[DFT-r2SCAN] trigonal ordered Sc₀.₅In₀.₅N in P3m1, -3% uniaxial strain along [1-100]: cell volume per atom = 14.9 Å^3/atom
[PET-OMAD-S (machine-learned potential)] monoclinic NaGaSe₂S in Cm: cell volume per atom = 23.2 Å^3/atom
[SevenNet-l3i5 (machine-learned potential)] Cu2CdGeS2Te2 in Fmm2: cell volume per atom = 24.7 Å^3/atom
[DFT-r2SCAN] rhombohedral Ga₃AlP₂Bi₂ in R3m: cell volume per atom = 25.9 Å^3/atom
[BEEF-vdW] Hf3Zr3C in P1: cell volume per atom = 20.7 Å^3/atom
[r²SCAN+rVV10] trigonal TiPt₂S₂Se₄ in P3m1: cell volume per atom = 20.9 Å^3/atom
[GFN1-xTB (tight binding)] wurtzite BP in P63mc: cell volume per atom = 12.0 Å^3/atom; vs experimental value: BP (F-43m): volume = 11.77 Å³/atom (diffraction)
[DFT-r2SCAN] cubic Co₄Hf₃V in Im3̄m: cell volume per atom = 15.0 Å^3/atom
[PET-MAD-S 1.6 (machine-learned potential)] tetragonal BaSrMo₂O₈ in I4̄m2: cell volume per atom = 18.0 Å^3/atom
[DFT (LDA)] trigonal Ba₃SSe₂ in P3̄m1: cell volume per atom = 33.2 Å^3/atom
[DFT-r2SCAN] Cs4TlCl5 in I4: cell volume per atom = 41.1 Å^3/atom
[DFT-PBEsol] orthorhombic BaSrZnAs₂ in Cmc2₁: cell volume per atom = 27.8 Å^3/atom
[DFT (LDA)] 4H-SiC in P63mc, -1.2% biaxial strain in the (0001) plane: cell volume per atom = 10.0 Å^3/atom; vs experimental value: unstrained SiC (R3m): volume = 10.33 Å³/atom (diffraction)
[SevenNet-0 (machine-learned potential)] trigonal Pd₉InSb₂ in P3̄m1: cell volume per atom = 16.6 Å^3/atom
[PET-MAD-S 1.6 (machine-learned potential)] half-Heusler TaIrGe, +2% biaxial strain in the (110) plane: cell volume per atom = 18.4 Å^3/atom
[DFT-r2SCAN] monoclinic Mg₂BN₂Br in C2/c: cell volume per atom = 15.4 Å^3/atom
[MACE-MPA-0 (machine-learned potential)] tetragonal Ba₂HfSe₄ in I4/mmm: cell volume per atom = 31.6 Å^3/atom
[DFT-r2SCAN] trigonal SnGeC in P3m1: cell volume per atom = 19.2 Å^3/atom
[HSEsol] orthorhombic AuMg₃Zn₂ in Amm2: cell volume per atom = 17.1 Å^3/atom
[DFT-r2SCAN] AlInGa2As3Sb in Amm2, +4.5% biaxial strain in the (001) plane: cell volume per atom = 26.9 Å^3/atom
[DFT (LDA)] hexagonal YInCO in P6₃mc: cell volume per atom = 15.0 Å^3/atom
[DFT-HSE06] Zn5S4Te in R3m, at 4.5 GPa: cell volume per atom = 20.4 Å^3/atom
[DFT (LDA)] tetragonal Pt₅AlSi in P4/mmm: cell volume per atom = 14.6 Å^3/atom
[rev-vdW-DF2] orthorhombic CdZnHg₂STe₃ in Amm2: cell volume per atom = 32.2 Å^3/atom